Simulation summary

crystal & symmetry & system & functional & volume per atom [Å³ per atom] & observed \\
\hline
δ-HfN & - & - & r2SCAN & 11 & volume 11.53 Å³/atom (diffraction) \\
tetragonal NaMnBi & P4/nmm & ε$_{biax}$ = -0.75% in the (110) plane & PBE & 25 & - \\
AlB2-type TiB2 & P6/mmm & - & PBEsol & 8 & volume 8.55 Å³/atom (diffraction) \\
trigonal LaLuO$_2$S & P3m1 & - & SevenNet-l3i5 (machine-learned potential) & 22 & - \\
SnGe9 & Imm2 & +1.5% uniaxial strain along [100] & CHGNet 0.3.0 (machine-learned potential) & 25 & - \\
rhombohedral GaAlSb$_2$ & R3m & ε$_{biax}$ = -1% in the (0001) plane & PET-OMAD-S+D3(BJ) (machine-learned potential) & 27 & - \\
trigonal TiSi$_3$C$_4$ & P3m1 & at p = 3 GPa & MACE-MPA-0 (machine-learned potential) & 11 & - \\
rhombohedral CaCl$_2$ & R$\bar{3}$m & - & rev-vdW-DF2 & 27 & CaCl2 (Pnnm): volume 28.09 Å³/atom (diffraction) \\